Formula, Symmetry, System, Method, Remark, Result, measured
Nb1 Pt1 Se6 Sn1, -, freestanding sheet, LDA, doubtful: it includes the strain energy of another functional's geometry, E_f -0.4 eV atom⁻¹, -
Co1 Fe1, -, "(110)-oriented slab, ≈12 Å thick, Fe → Ru substitution at the outermost Fe sites", GGA-PBE, -, work function 4.9 eV, -
molybdenite (MoS2), P63/mmc, "neutral vacancy on the Mo sublattice, (0001)-oriented, in-plane biaxial strain of +2%, supercell size 24 atoms", HSE, "doubtful: the moment doesn't fit the electron count, so bands are partly filled on this k-mesh", calculated gap between the highest occupied and lowest unoccupied levels 0.000 eV; net μ_spin per cell 1.5 Bohr magnetons; maximum local spin moment 0.147 Bohr magnetons, -
Bi1 K1 Mg1, P4/nmm, "neutral O interstitial, 24-atom supercell, referenced to the pure elements", GGA-PBE, -, formation enthalpy -2.5 eV, -
Cr1 Mo1 N2, P3m1, "Mn-on-Cr substitution (site 1 of 2), Mn doping level: 25%", LDA, -, unit cell dimension a 2.751 angstrom; unit-cell edge length c 10.67 angstrom; mean dopant-site bond length (CN = 6) 2.022 angstrom; relative change in mean atomic volume 0.144 %, -
Br1 Cr1 S1, Pmmn, "freestanding sheet, layer count 2", LDA, -, maximum local spin moment 3.138 Bohr magnetons, -
(010)-oriented Al2 Ni3 Sb2 surface, Cm, film 7.9 angstroms in thickness, r²SCAN, -, work function 4.7 eV, -
Ta3NbC4, Cmmm, "neutral Ta vacancy (site 1 of 2), 32-atom cell, from the pure elements", GGA-PBE, -, formation enthalpy 4.2 eV, -
Cd1 Hg5 Mg3 S12 Zn3, P31m, "neutral vacancy on the Hg sublattice (site 2 of 3), 24 atoms/cell", GGA-PBEsol, "doubtful: the moment doesn't fit the electron count, so bands are partly filled on this k-mesh", net μ_spin per cell 1.385 Bohr magnetons; maximum local spin moment 0.179 Bohr magnetons, -
Al2 Ga1 In3 Se6, -, freestanding sheet, revTPSS, -, hole effective mass mh* harmonically averaged over directions 2.909 m_e, -
Cl1 Ga1 Te1, Pnnm, "freestanding sheet, 1 layer thick", LDA, -, hole effective mass mh* harmonically averaged over directions 0.318 m_e, -
Pt2 Si4 Ti1 Zr1, Pm, -, GGA-PBE, -, DOS within ~0.4 eV of EF 0.470 states/eV per atom, -
(110)-oriented B1 N1 surface, F-43m, film 8.9 angstroms in thickness, HSE, -, calculated Eg 3.7 eV, "bulk B1 N1 (cubic, F-43m): band gap 6.4 eV"
Ge11Si, P3m1, "neutral Ge vacancy (site 5 of 11), 48-atom cell", GGA-PBE, doubtful, net μ_spin per cell 0.222 Bohr magnetons; maximum local spin moment 0.047 Bohr magnetons, -
S4 V1 W1, P-6m2, "neutral vanadium interstitial, 24 atoms/cell", rev-vdW-DF2, "doubtful: the cells may differ in a second way, such as a distortion that only some of them made, so their differences needn't come from the stated change", DOS within ~0.4 eV of EF 0.359 states/eV per atom, -
In5GaTe2Se4, -, sheet, GGA-PBE, doubtful, ionization potential 5.5 eV, -
(001)-oriented Rh surface, Fm-3m, film 20.9 angstroms in thickness, GGA-PBE, doubtful: it includes the strain energy of another functional's geometry, surface energy per unit area 2.3 J m-2, -
Mg5CdO6, C2/m, "neutral Mg vacancy (site 2 of 3), 24-atom cell, from the pure elements", RPBE, doubtful: it includes the strain energy of another functional's geometry, formation enthalpy 7.1 eV, -
Al1 In2 P3, Imm2, -, GGA-PBEsol, -, unit cell dimension a 4.057 angstrom; b lattice parameter 12.16 angstrom; unit-cell edge length c 5.733 angstrom; mass density 4.104 g/cm³; mean NN distance 2.424 angstrom; minimum atomic pair distance r_min 2.361 angstrom, -
(111)-oriented body-centered cubic Mo surface, -, film 8.1 angstroms in thickness, GGA-PBEsol, -, work function 4.1 eV, "work function 4.37 eV (single crystal, (111) face, recommended from several methods)"
Ag1 Au2 Ni1 Sn2, Cmcm, -, LAK, doubtful: it includes the strain energy of another functional's geometry, E_f 0.1 eV atom⁻¹, -
Pb2SnS2Se, P3m1, "(11-20) surface, 6.4 Å film", GGA-PBE, -, ionization potential 4.4 eV, -
(11-20)-oriented C2 Si1 Ti1 surface, P3m1, film 9.7 angstroms in thickness, HSE, -, electron affinity (EA) 2.9 eV, -
(100)-oriented O5 Ta1 V1 surface, Pmn21, film 9.4 angstroms in thickness, PET-OMAD-S (machine-learned potential), -, surface energy per unit area 0.6 J m-2, -
(110)-oriented Ge1 Si1 Ti1 surface, F222, film 4.2 angstroms in thickness, r²SCAN, doubtful: it includes the strain energy of another functional's geometry, surface energy per unit area 1.7 J m-2, -
Co7 Fe9, Pm-3m, "Pt-on-Fe substitution (next to 8 Fe), substitution level 1/18", GGA-PBEsol, -, substitution energy E_sub 0.2 eV, -
N3 Ti1 Zr2, Immm, -, LDA, -, DOS within ~0.4 eV of EF 0.389 states/eV per atom, -
Cu2O, Pn-3m, "(111) surface, 4.9 Å film", LDA, -, ionization potential 5.6 eV, "ionisation energy 5.78 eV ((111) face, 90 K, 6 eV laser photoemission)"
MnPt2Ni9, P2/m, "neutral Pt vacancy, 24-atom cell, from the pure elements", GGA-PBE, doubtful: it includes the strain energy of another functional's geometry, formation enthalpy 1.4 eV, -
(11-20)-oriented Al1 As2 Ga1 surface, P3m1, film 10.1 angstroms in thickness, HSE06@PBE, -, ionization potential 5.6 eV, -
AgTlTe, Pnma, "Bi substituting for Te, 1 in 8", r²SCAN, -, calculated largest energy gap near the Fermi level 0.585 eV; calculated gap between the highest occupied and lowest unoccupied levels 0.000 eV, -
Mo1 Re1 S8 W2, Pmm2, "Nb-on-W substitution (site 1 of 2), substitution level 1/4", PBE+D3(BJ), -, DOS within ~0.4 eV of EF 0.134 states/eV per atom, -